First-principles data

Q: What does PBEsol give for cubic rhenium trioxide (#221) (3 GPa)?
A: The volume is 13.0 Å³ per atom.
Experimentally, ReO3 (Pm-3m) at ambient pressure has a volume of 13.02 Å³/atom (diffraction).

Q: What does HSE06 give for Ti2PtPdGa2 (#187)?
A: The lowest optical phonon at the zone centre (negative if imaginary) is 81.65 cm⁻¹.

Task: estimate the PET-OMAD-S (machine-learned potential) result for Ba4Zn (#139).
Answer: shear modulus (Hill average) 8.56 GPa, Young's modulus (Hill average) 20.01 GPa, elastic constant C11 26.79 GPa, elastic constant C12 1.22 GPa, elastic constant C13 4.90 GPa and elastic constant C33 16.08 GPa

Q: What does r2SCAN give for Ca4SiGeO8 (F222)?
A: The mean electron mass is 0.45 electron masses.

Q: What does HSE06 give for Pb5C3Ge2 (I-4m2) (remark: without LO-TO splitting)?
A: The top optical phonon is 485 cm⁻¹.

Task: estimate the PBEsol result for NaK2I3 (C2/m).
Answer: lattice constant a 8.300 Å, lattice constant b 4.793 Å, lattice constant c 11.88 Å, density 3.387 g/cm³, mean distance to the nearest neighbour 3.368 Å and mean distance from Na to its 6 nearest neighbours 3.265 Å

Q: What does r²SCAN+rVV10 give for TiMoN2 (#59) (remark: doubtful: it includes the strain energy of another functional's geometry)?
A: The energy of formation is -1.30 eV per atom.

Q: What does r2SCAN give for ordered Cs0.25K0.75HO (#1)?
A: The theoretical band gap is 4.27 eV.

Task: estimate the PBEsol result for HfZrMoAu (#99).
Answer: elastic Debye temperature 248.0 K

Q: What does PET-OMat-S (machine-learned potential) give for ordered Mg0.2Cd0.8S0.4Se0.6 (#44) (under biaxial strain of -3% in the (001) plane)?
A: The volume is 27.1 Å³ per atom.

Task: estimate the HISS+SOC result for WMo2S2Se4 (Cm) (+1.2% uniaxial strain along [010]).
Answer: theoretical smallest direct gap 1.733 eV

Q: What does r2SCAN give for magnesium acetylide (#136) (+1.6% biaxial strain parallel to (110), zero out-of-plane strain)?
A: The energy relative to the unstrained cell is 4.030 meV/atom and the mean in-plane stress, positive in tension is 3.036 GPa.

Task: estimate the DD-RSH-CAM result for BeLiVO4 (#82).
Answer: theoretical smallest direct gap 7.582 eV

Q: What does PBEsol give for ordered Ba0.25Sr0.75O2 (#44)?
A: The mean electronic relative permittivity is 2.926 and the long-wavelength refractive index (mean over directions) is 1.710.

Task: estimate the HSE06 result for ordered LiGe0.5Si0.5S2 (#42).
Answer: theoretical smallest direct gap 2.486 eV

Task: estimate the HSE06 result for YNi2GeAs (I4mm).
Answer: bulk modulus 131 GPa

Q: What does EAM (force field) give for Ti2Ni3 (#12) (with the lattice vectors of Ti2Pt3)?
A: The lowest optical phonon at the zone centre (negative if imaginary) is 101.0 cm⁻¹.

Task: estimate the r²SCAN+D4 result for AuCu3 (R-3m).
Answer: theoretical band gap 0.00 eV
When AuCu3 (phase not stated) is measured, the band gap is 0 eV (metallic, no gap).

Task: estimate the PBEsol result for HfIr2Ga (#139) (under biaxial strain of -1.6% in the (001) plane).
Answer: lowest optical phonon at the zone centre (negative if imaginary) 123.5 cm⁻¹

Task: estimate the PBEsol result for ordered Hf0.8Zr0.2 (#87) (with the lattice vectors of Sc4Zr).
Answer: resistivity times mean free path, ρλ (along c) 8.328 10⁻¹⁶ Ω m²

Q: What does r²SCAN-L give for TiMo2Ga (#123)?
A: The density of states within about 0.2 eV of the Fermi level is 0.533 states/eV per atom.

Q: What does LDA give for SnSb2Te4 (R-3m) (-1.5% uniaxial strain along [1-100])?
A: The theoretical smallest direct gap is 0.228 eV.

Q: What does evGW0@r²SCAN give for 2H-YCuO2 (P63/mmc)?
A: The theoretical band gap is 3.88 eV.
Experimentally, YCuO2 (phase not stated) has an optical gap of 3.5 eV.

Task: estimate the PET-MAD-S 1.6 (machine-learned potential) result for ordered Hf0.5Zr0.5TiSi (#8).
Answer: bulk modulus 119 GPa